VRh in P4/mmm
functional: r²SCAN
atomic volume: 13.4 Å³ per atom
measured: volume = 13.58 Å³/atom (diffraction)

C5H5N3S3 in C2/c, no. 15
functional: HSE06+D3
formation energy from the elements: 0.01 eV atom⁻¹

KCr3Si2O9 in P6_3/mmc, no. 194
functional: r²SCAN
ρ_calc: 3.59 g/cm^3
cohesion energy: 5.72 eV atom⁻¹

ZrV6O8 in I-42m, no. 121
functional: r²SCAN+U
site magnetic moment (max.): 2.20 μ_B
saturation magnetic polarisation J_s: 0.00 T
energy advantage of parallel spin alignment over the best alternative arrangement: -246 meV per magnetic atom

V3Mn3Fe4Si2C2 in F-43m, (100) surface
functional: r²SCAN
surface energy γ: 2.80 J m-2

beta-KSiH3 in Pnma
functional: r²SCANh
net spin moment: 0.00 Bohr magnetons per atom

Y7Zn2H10(109) slab in I4/mmm, no. 139
functional: GGA-PBEsol
workfunction: 3.23 eV

NbMoMnB2(111) slab in P4/mbm, no. 127
functional: r²SCAN
surface energy γ: 3.16 J m-2

ScNi4P2 in P42/mnm
functional: r²SCAN
ρ_calc: 6.76 g/cm^3
E_hull (compound itself excluded from the hull): -34 meV/atom
cohesion energy: 5.05 eV atom⁻¹
D(E_F): 0.67 per eV per atom

Mg2Cr5C3 in P2_1/m, no. 11
functional: r²SCAN
formation energy from the elements: 0.05 eV atom⁻¹

PbMg2O4 in Fd-3m, no. 227
functional: r²SCAN
ρ_calc: 6.37 g/cm^3
E_hull (compound itself excluded from the hull): -1 meV/atom
cohesion energy: 4.64 eV atom⁻¹

Pd2NiIn(211) slab in Fm-3m, no. 225, no spin
functional: GGA-PBEsol
surface energy γ: 1.61 J m-2

MoCr2Mn2 in I4/mmm, no. 139, no spin
functional: r²SCAN+rVV10
atomic volume: 11.8 Å³ per atom

Zr2MoO7 in P2_1/c, no. 14
functional: r²SCAN+rVV10
formation energy from the elements: -3.11 eV atom⁻¹

V2CoRuAs2 in P2_1/m, no. 11
functional: r²SCAN
B_0: 176 GPa

Tl2BeSnTe4 in I-42m, no. 121
functional: r²SCAN+rVV10
formation energy from the elements: -0.33 eV atom⁻¹